Calculated properties

Crystal & Space group & System & Functional & Remark & Result & measured \\
\hline
Sc$_{2}$N & P-3m1 & - & DFT-r2SCAN & - & heat of formation -1.42 eV atom⁻¹ & - \\
Pd4SiTe & P4/mmm & - & r2SCAN, from the optical spectrum & - & intraband plasma frequency 5.58 eV & - \\
beta-TaON & P21/c & - & DFT-r2SCAN & - & volume 10.7 Å^3/atom & volume 10.66 Å³/atom (diffraction) \\
CsHBr2Cl2 & C2/m & - & vdW-DF-cx & - & volume 29.5 Å^3/atom & - \\
LiAuF6 & R-3 & - & DFT-r2SCAN & - & volume 12.1 Å^3/atom & - \\
Be$_{4}$PtIr$_{5}$ & P4/mmm & - & DFT-r2SCAN & - & heat of formation -0.52 eV atom⁻¹ & - \\
KNaI$_{2}$O$_{6}$ & R3 & - & DFT-HSE06 & - & calculated E$_{g}$ 4.18 eV & - \\
YNaCs$_{2}$H$_{6}$ & Fm-3m & - & r2SCAN+rVV10 & - & volume 19.3 Å^3/atom & - \\
VNa$_{5}$S$_{4}$Cl$_{2}$ & Amm2 & - & r2SCAN+rVV10 & - & max. k_t² 10.4 %; piezoelectric coefficient e$_{33}$ along the direction of its maximum 0.48 C/m² & - \\
K$_{2}$NaB$_{3}$F$_{12}$ & P2$_{1}$2$_{1}$2$_{1}$ & - & r2SCAN+rVV10 & - & crystal density 2.24 g cm⁻³; energy of cohesion 5.02 eV atom⁻¹ & - \\
CsBaF3 & Cmcm & - & DFT-HSE06 & - & calculated E$_{g}$ 7.95 eV & - \\
Cu3SnS4 & I-42m & - & DFT-r2SCAN & - & minimum ħω_p over polarizations 2.90 eV; flat-surface solar absorptance 69 %; luminous transmittance in daylight (200 nm film) 2 % & - \\
delafossite AlAuO$_{2}$ & R-3m & - & DFT-HSE06 & - & calculated minimum vertical gap between the valence and conduction bands 2.71 eV & - \\
AcPbTlCl$_{6}$ & Imm2 & - & DFT-HSE06 & - & calculated minimum vertical gap between the valence and conduction bands 4.51 eV & - \\
AcLaO$_{3}$ & P3m1 & - & DFT-r2SCAN & - & high-frequency dielectric constant 4.31; frequency of the softest optical mode at the Brillouin-zone center 90 cm⁻¹; maximum zone-center phonon frequency with LO-TO splitting 536 cm⁻¹ & - \\
AgLiB$_{2}$ & R3m & - & r2SCAN with the coupling to phonons & - & linear specific heat coefficient at the r2SCAN level 3.85 mJ/(mol K²) & - \\
Fe3Pd & Fm-3m & - & DFT-r2SCAN & - & magnetic moment per atom 2.31 μ_B/atom & - \\
SnIn$_{2}$Pt$_{5}$Pd$_{4}$ & P4/mmm & - & DFT-r2SCAN & - & flat-surface solar absorptance 37 %; negative of the ratio of the real to the imaginary part of the permittivity at 633 nm 0.17; reflectance at 633 nm 66 %; luminous transmittance in daylight (10 nm film) 15 %; polarization contrast in reflectance at 633 nm 2 points; second-largest principal plasma energy ħω_p as a fraction of the largest 1 & - \\
CdAu$_{2}$Rb$_{2}$ & Immm & - & DFT-PBEsol & - & resistivity of a square wire of width 8 nm at room temperature 19.5 μΩ cm & - \\
BaZrS3 & I4/mcm & - & DFT-HSE06 & - & calculated minimum vertical gap between the valence and conduction bands 1.84 eV & BaZrS3 (Pnma): band gap 1.92 eV (single crystal, 295 K, band-to-band photoluminescence) \\
MgTb$_{2}$BaO$_{5}$ & Immm & - & DFT-r2SCAN & 4f moments left out & magnetic moment per atom 0.00 μ_B/atom & - \\
AgNbO3 & R-3 & - & DFT-r2SCAN & - & magnetic moment per atom 0.00 μ_B/atom & - \\
HoPd6Ge3 & P-6m2, #187 & - & a learned potential, Reuss's bound at 300 K, on a structure that the potential relaxed and DFT didn't & - & K$_{R}$ (300 K, MLIP) 137.2 GPa & - \\
Sc3Ga5O12 & P21 & - & G0W0 with the Wannier-Mott model (from r2SCAN) & - & lowest direct exciton energy (G0W0+BSE) 5.53 eV & - \\
Mn$_{2}$SbBr & R-3m & - & r2SCAN+rVV10 & - & magnetic moment per atom 0.00 μ_B/atom & - \\
WB$_{2}$Se$_{3}$S & P3m1 & - & rev-vdW-DF2 & - & volume 17.4 Å^3/atom & - \\
Dy2Ni2As & P63/mmc & - & DFT-r2SCAN & - & volume 19.8 Å^3/atom & - \\
rock-salt YAs & Fm-3m & - & DFT-r2SCAN & - & bulk resistivity at room temperature 35.6 μΩ cm & - \\
SnSr$_{3}$Se$_{4}$ & R3m & start: r²SCAN & GW (G0W0@r2SCAN) & - & calculated E$_{g}$ 1.68 eV & - \\
ScOBr (scandium oxybromide) & Pmmn & - & r2SCAN+rVV10 & - & static dielectric constant ε$_{0}$ 8.8 & - \\
P$_{2}$O$_{5}$ (phosphorus(V) oxide) & P321 & - & DFT-r2SCAN & - & magnetic moment per atom 0.00 μ_B/atom & - \\
Rb$_{2}$C$_{4}$O$_{8}$ & C2/m & - & DFT-HSE06 & - & heat of formation -1.45 eV atom⁻¹ & - \\